BiTeCl (bismuth tellurium chloride) (P63mc, no. 186); PBE+D3(BJ) (remark: without LO-TO splitting); top zone-centre optical mode: 194 1/cm
V2F (Fmmm, no. 69); PET-MAD-S 1.6 (machine-learned potential); mean atomic volume: 12.1 Å³ per atom
SrHfSe3 (strontium hafnium selenide) (Pm-3m, no. 221); LAK; stiffness matrix element C44: 25.84 GPa; VRH Poisson's ratio: 0.295; polycrystalline P-wave velocity: 4.336 km s⁻¹; polycrystalline transverse sound velocity: 2.338 km s⁻¹; Θ_D (elastic): 253.8 K
rock salt hafnium(III) nitride (Fm-3m, no. 225); SevenNet-0 (machine-learned potential); incompressibility: 280 GPa; vs observed: bulk modulus = 260 GPa
ZrSe2 (Pca21); rVV10; formation energy per atom: -1.20 eV atom⁻¹
Sn2PbSi (Pmm2, no. 25); MACE-MPA-0 (machine-learned potential); mean atomic volume: 32.6 Å³ per atom
AuInTe2 (P-6m2), at 1 GPa; PBEsol; mean density of states in a window of roughly ±0.4 eV centred on E_F: 0.471 states/eV per atom
CdO (cadmium monoxide) (P42/mnm, no. 136); r2SCAN+D3(BJ)-ATM; mean atomic volume: 16.8 Å³ per atom; vs observed: CdO (Fm-3m): volume = 12.95 Å³/atom (diffraction)